We ran PET-MAD-S 1.6 (machine-learned potential) on SiSn (space group C2/m) and found that its volume per atom is 27.3 Å3/atom.
When PbHfSi3O9 (space group P-6c2) is calculated with r²SCAN, the volume per atom is 13.7 Å3/atom.
Experimentally, NaO3Br (P213) has a volume of 15.09 Å³/atom (diffraction). We ran r²SCAN on NaO3Br (space group P213) and found that its volume per atom is 14.7 Å3/atom.
Experiment gives Pd (Fm-3m) a volume of 14.71 Å³/atom (diffraction). We ran GGA-PBEsol on dhcp Pd (space group P63/mmc) and found that its volume per atom is 14.6 Å3/atom.
When InP (F-43m) is measured, the volume is 25.41 Å³/atom (diffraction). We ran PBE+D3 on wurtzite indium(III) phosphide (space group P63mc) and found that its volume per atom is 26.1 Å3/atom.
We ran GGA-PBE on AlIn3 (space group Pm-3m) and found that its volume per atom is 25.0 Å3/atom.
When Ge (Fd-3m) is measured, the volume is 22.63 Å³/atom (298 K, diffraction). When germanium (space group I41/amd) is calculated with GFN1-xTB (tight binding), the volume per atom is 24.4 Å3/atom.
When WMoGe2Si2 (space group C2/m) is calculated with GGA-PBEsol, the volume per atom is 14.1 Å3/atom.
As measured, TiO2 (I41/amd) has a volume of 12.01 Å³/atom (diffraction). We ran GGA-PBE on anatase titania and found that its volume per atom is 11.7 Å3/atom.
We ran GGA-PBEsol on NiAgCu2 (space group P3m1) and found that its volume per atom is 12.5 Å3/atom.
When SnSiO4 (space group I-4) is calculated with DFT-LDA, the volume per atom is 15.9 Å3/atom.
We ran DFT-LDA on NaLiTa2O6 (space group R3) and found that its volume per atom is 11.0 Å3/atom.
We ran PET-OMat-S (machine-learned potential) on B20 cobalt monosilicide and found that its volume per atom is 10.9 Å3/atom.
We ran GGA-PBEsol on CdIn2 (space group C2/m) and found that its volume per atom is 24.2 Å3/atom.
When Mg2Zn2Te3Se (space group R3m) is calculated with GGA-PBEsol, the volume per atom is 29.0 Å3/atom.
When Sr3Ca3Hg4 (space group Amm2) is calculated with MACE-MPA-0 (machine-learned potential), the volume per atom is 33.9 Å3/atom.
When SiGe (space group Imm2) is calculated with MACE-MPA-0 (machine-learned potential), the volume per atom is 21.7 Å3/atom.
When Bi3Sb (space group Cm) is calculated with PET-OMAD-S (machine-learned potential), the volume per atom is 33.3 Å3/atom.
When MgCd2ZnTe3S (space group P1) is calculated with GGA-PBEsol, the volume per atom is 29.6 Å3/atom.
We ran GGA-PBEsol on RbInTe2 (space group I4/mcm) and found that its volume per atom is 35.1 Å3/atom.
We ran MACE-MPA-0 (machine-learned potential) on VW2Si4Ge2 (space group Cm) and found that its volume per atom is 13.9 Å3/atom.
We ran GGA-PBEsol on Ga4P2NAs (space group Ima2) and found that its volume per atom is 18.2 Å3/atom.
When Mg2GaAl3O8 (space group R-3m) is calculated with PBE+D3(BJ), the volume per atom is 9.9 Å3/atom.
When In2O3 (R-3c) is measured, the volume is 12.61 Å³/atom (diffraction). When corundum-type indium sesquioxide is calculated with GGA-PBEsol, the volume per atom is 12.7 Å3/atom.
When WTiO4 (space group I-4m2) is calculated with WC, the volume per atom is 10.8 Å3/atom.
Experimentally, WP2 (C2/m) has a volume of 14.60 Å³/atom (diffraction). When WP2 (space group C2/m) is calculated with rev-vdW-DF2, the volume per atom is 14.9 Å3/atom.
In experiments on BaSe2 (C2/c), the volume is 33.10 Å³/atom (diffraction). When barium diselenide (space group C2/c) is calculated with WC, the volume per atom is 32.2 Å3/atom.
We ran MACE-MPA-0 (machine-learned potential) on InGaP2 (space group Pmn21) and found that its volume per atom is 23.7 Å3/atom.
When Ga2AlAs3 (space group Pm) is calculated with PET-OMat-S (machine-learned potential), the volume per atom is 23.7 Å3/atom.
When lanthanum copper oxytelluride (space group P4/nmm) is calculated with GGA-PBEsol, the volume per atom is 19.6 Å3/atom.
When ZnTe (P63mc) is measured, the volume is 27.59 Å³/atom (diffraction). We ran GGA-PBE on wurtzite zinc telluride (space group P63mc) and found that its volume per atom is 29.3 Å3/atom.
When In2AlAs2Sb (space group Imm2) is calculated with SevenNet-0+D3(BJ) (machine-learned potential), the volume per atom is 28.5 Å3/atom.